Calculated properties

formula & space group & system & theory & remark & result & measured \\
\hline
tetragonal Be$_{12}$Ti & - & - & DFT (PBE) & - & lattice parameter along the a axis 7.338 Å; lattice parameter c 4.179 Å; crystal density 2.302 g cm⁻³; mean nearest-neighbour distance 2.168 Å & a = 7.35, c = 4.19 Å (powder diffraction), density 2.288 g/cm³ (X-ray density) \\
PbSiS3 & R3c & +2% uniaxial strain along [0001] & SCAN & - & calculated E$_{g}$ 1.7 eV & - \\
Zr$_{3}$NbC$_{4}$ & R$\bar{3}$m & - & DFT (PBE) & - & lattice parameter along the a axis 3.286 Å; lattice parameter c 32.24 Å; crystal density 6.849 g cm⁻³; mean nearest-neighbour distance 2.312 Å; smallest first-neighbour distance of carbon 2.275 Å; largest C–ligand distance in the first coordination shell 2.353 Å & - \\
Cu$_{2}$PbGeSe$_{4}$ & I$\bar{4}$ & - & PET-OMat-S (machine-learned potential) & - & volume 26 Å³ per atom & - \\
fcc gold & - & - & SevenNet-0 (machine-learned potential) & - & Hill-averaged shear modulus G$_{H}$ 7.97 GPa; Young's modulus E in the Hill approximation 23.44 GPa; second-order elastic constant C$_{11}$ 143.6 GPa; second-order elastic constant C$_{12}$ 130.3 GPa; second-order elastic constant C$_{44}$ 9.00 GPa; Poisson's ratio (Voigt–Reuss–Hill average) 0.471 & shear modulus 27 GPa (polycrystal, pure, annealed), Young's modulus 78.5 GPa (fcc, hard-drawn metal), C11 186 GPa (fcc, single crystal, 298 K), C12 163.1 GPa (single crystal, 300 K, adiabatic), C44 42 GPa (fcc, 298 K), Poisson's ratio 0.42 \\
InSbSe3 & R3m & +1.5% biaxial strain in the (0001) plane, other dimensions held & DFT-LDA & - & hole effective mass (harmonic mean over directions) 0.326 m_e; E(ε) − E(0) 4.277 meV/atom; average in-plane stress (σ$_{xx}$ + σ$_{yy}$)/2 (tensile > 0) 1.838 GPa & - \\
Sr$_{2}$RuFeO$_{6}$ & Fm$\bar{3}$m & - & DFT (PBEsol) & doubtful & bulk modulus 125 GPa & - \\
TaNb$_{3}$P$_{4}$ & C2 & biaxially strained by -3% in the (001) plane & DFT (PBEsol) & - & largest Nb–ligand distance in the first coordination shell 2.541 Å; out-of-plane strain ε$_{⊥}$ for the (001) orientation 1.343 % & - \\
Dy$_{2}$Co$_{3}$Cu$_{9}$Si$_{7}$ & P$\bar{6}$ & - & DFT (PBE) & - & formation energy from the elements -0.3 eV/atom & - \\
Ti2CoCu & P4mm & - & EAM (force field) & - & volume 15 Å³ per atom & - \\
51R-carborundum & R3m & ε$_{biax}$ = +4.5% in the (0001) plane, all other strains zero & DFT (PBE) & - & hole effective mass (harmonic mean over directions) 0.511 m_e; E(ε) − E(0) 69.81 meV/atom; average in-plane stress (σ$_{xx}$ + σ$_{yy}$)/2 (tensile > 0) 21.48 GPa & unstrained SiC (4H, P63mc): hole mass 1 m_e (300 K) \\
CsFeS$_{2}$ & Immm & biaxially strained by +1.5% in the (001) plane & SevenNet-0 (machine-learned potential) & - & E(ε) − E(0) 1.390 meV/atom; average in-plane stress (σ$_{xx}$ + σ$_{yy}$)/2 (tensile > 0) 0.478 GPa & - \\
L10 FePd & P4/mmm & - & DFT (PBE) & - & near-Fermi-level density of states (DOS, window half-width ≈ 0.2 eV) 0.690 states/eV per atom; average band velocity magnitude at E$_{F}$ 4.634 10⁵ m/s; spin polarization around the Fermi energy -61.87 %; maximum local spin moment 2.963 Bohr magnetons; directionally averaged bare plasma frequency 6.409 eV; basal-plane Drude plasma energy ħω_p 6.471 eV & ordered moment 3.01 μB (for Fe, extrapolated from room temperature to 0 K, by neutron diffraction) \\
GeSi$_{2}$O$_{6}$ & C222 & [001] axis strained uniaxially by +2% & DFT (PBEsol) & - & largest O–ligand distance in the first coordination shell 1.735 Å; avg. transverse strain ε$_{T}$ -0.863 % & - \\
Pb$_{3}$C$_{2}$Ge & P3m1 & pressurized to 2 GPa & PET-OMAD-S (machine-learned potential) & - & volume 21 Å³ per atom & - \\
Ga$_{5}$AlAs$_{6}$ & Cm & biaxially strained by -0.75% in the (001) plane & DFT (PBE) & - & largest Al–ligand distance in the first coordination shell 2.482 Å; out-of-plane strain ε$_{⊥}$ for the (001) orientation 0.351 % & - \\
Al$_{2}$PAs & R3m & +3% axial strain along [0001] at fixed cross-section & DFT (PBE) & - & hole effective mass (harmonic mean over directions) 0.265 m_e; E(ε) − E(0) 8.670 meV/atom; uniaxial normal stress (compression negative) 4.194 GPa & - \\
hcp Li & P63/mmc & - & DFT (PBEsol) & - & near-Fermi-level density of states (DOS, window half-width ≈ 0.2 eV) 0.490 states/eV per atom & - \\
EuCo$_{12}$B$_{6}$ & R$\bar{3}$m & - & PBE+U & - & lattice parameter along the a axis 9.433 Å; lattice parameter c 7.447 Å & - \\
V2CrTa3C6 & C2/m & +1.6% biaxial strain in the (100) plane & DFT (PBEsol) & - & volume 10 Å³ per atom & - \\
FeIr$_{3}$PtNi$_{3}$ & P$\bar{4}$m2 & - & DFT (PBEsol) & - & crystal density 16.64 g cm⁻³; mean nearest-neighbour distance 2.545 Å; lattice parameter along the a axis 3.719 Å; lattice parameter c 7.243 Å; ⟨d⟩ from the Ir site to its 12 NNs 2.625 Å & - \\
Pb$_{2}$HfTiO$_{6}$ & P4/mmm & optimization started from an orthorhombic Pmmm cell & DFT (r2SCAN) & - & crystal density 9.309 g cm⁻³; mean nearest-neighbour distance 2.145 Å; lattice parameter along the a axis 4.049 Å; lattice parameter c 8.017 Å; shortest Pb–X distance (X any atom) 2.784 Å & - \\
CdZn$_{3}$SeTe$_{3}$ & Pmm2 & - & RPBE & without LO-TO splitting & highest Γ-point phonon frequency 195 cm^-1 & - \\
BiSbSe$_{2}$Te & R3m & biaxially strained by +0.75% in the (0001) plane & DFT-LDA & - & E(ε) − E(0) 0.834 meV/atom; average in-plane stress (σ$_{xx}$ + σ$_{yy}$)/2 (tensile > 0) 0.629 GPa & - \\